Calculated properties

| formula | symmetry | case | method | volume [Å³/atom] | experiment |
|---|---|---|---|---|---|
| Sn2PbTe3 | P-3m1 | - | PET-OMat-S (machine-learned potential) | 33.7 | - |
| MoO3 | Cmcm | - | r2SCAN+rVV10 | 12.2 | MoO3 (Pnma): volume = 12.69 Å³/atom (diffraction) |
| PtGa2SrO6 | R-3 | - | DFT (PBEsol) | 13.6 | - |
| ordered Sn0.5625Si0.4375 | P3m1 | - | GFN1-xTB (tight binding) | 28.2 | - |
| delafossite CuScO2 | R-3m | +3% biaxial strain in the (11-20) plane | PET-MAD-S 1.6 (machine-learned potential) | 13.2 | unstrained CuScO2 (R-3m): volume = 12.75 Å³/atom (diffraction) |
| Cd4Sn2SeTe5 | P3m1 | - | DFT (PBEsol) | 27.4 | - |
| rhombohedral Bi2Se3 | R-3m | -0.5% uniaxial strain along [11-20] | r2SCAN+D3(BJ) | 29.0 | unstrained Bi2Se3 (R-3m): volume = 28.38 Å³/atom (diffraction) |
| Sn4Ni3Pt2 | P3m1 | - | r2SCAN meta-GGA | 17.4 | - |
| WSSe | P3m1 | - | PET-OMat-S+D3(BJ) (machine-learned potential) | 18.7 | - |
| MgCu2SiSe4 | I-42m | - | r2SCAN0 | 21.8 | MgCu2SiSe4 (Pmn21): volume = 21.98 Å³/atom (293 K, diffraction) |
| Sc3CP | Cmcm | - | r2SCAN+SOC | 16.6 | - |
| C10H12Br2CuN4O2 | P-1 | at 4 GPa | r2SCAN+D3(BJ) | 8.9 | C10H12Br2CuN4O2 (P-1) at ambient pressure: volume = 10.84 Å³/atom (123 K, diffraction) |
| zinc-blende GaN | F-43m | - | HSE06 hybrid DFT | 11.4 | GaN (P63mc): volume = 11.52 Å³/atom (diffraction) |
| PbAu2Sb | P4/mmm | - | optB88-vdW | 25.4 | - |
| BiGaIr2Nb2 | I-42d | - | vdW-DF2 | 21.5 | - |
| CuPtZr4 | I422 | - | r2SCAN meta-GGA | 19.7 | - |
| IrCoV2Si2 | P-4m2 | - | SevenNet-0 (machine-learned potential) | 14.5 | - |
| α-PbCsCl3 | - | - | DFT-LDA | 34.2 | volume = 35.22 Å³/atom (diffraction) |
| Zr5HfC3N3 | Cm | -3.6% biaxial strain in the (001) plane | r2SCAN meta-GGA | 11.9 | - |
| Ag3RhLa4 | Pmm2 | - | DFT (PBEsol) | 26.3 | - |
| ScZr2Mg2 | I4/mmm | - | r2SCAN meta-GGA | 22.8 | - |
| Ga4Ni | P3121 | - | SevenNet-l3i5 (machine-learned potential) | 16.4 | - |
| Al2GaScAs4 | C2/m | - | PET-OMat-S (machine-learned potential) | 19.6 | - |
| Cu2ZnGeTe4 | Aem2 | - | r2SCAN meta-GGA | 27.4 | - |
| Mo9Ta3W4 | Pm-3m | +1.6% biaxial strain in the (110) plane | r2SCAN meta-GGA | 16.4 | - |
| C4H10N4O2 | P21/c | - | PET-MAD-S 1.6+D3(BJ) (machine-learned potential) | 7.9 | volume = 8.16 Å³/atom (173 K, diffraction) |
| Sc4SbTe4 | I4/m | - | r2SCAN meta-GGA | 28.1 | - |
| PdBaPO6 | P312 | - | r2SCAN meta-GGA | 13.5 | - |
| NpNa3O4 | Fmmm | - | r2SCAN meta-GGA | 13.1 | volume = 13.41 Å³/atom (298 K, diffraction) |
| MnNi7 | I4/mmm | - | DFT (PBEsol) | 10.6 | - |
| FeMnGe2 | P4/mmm | - | DFT (PBEsol) | 11.9 | - |
| C5H8Cl8Ta2O5 | P21/c | - | r2SCAN+D3(BJ)-ATM | 16.0 | - |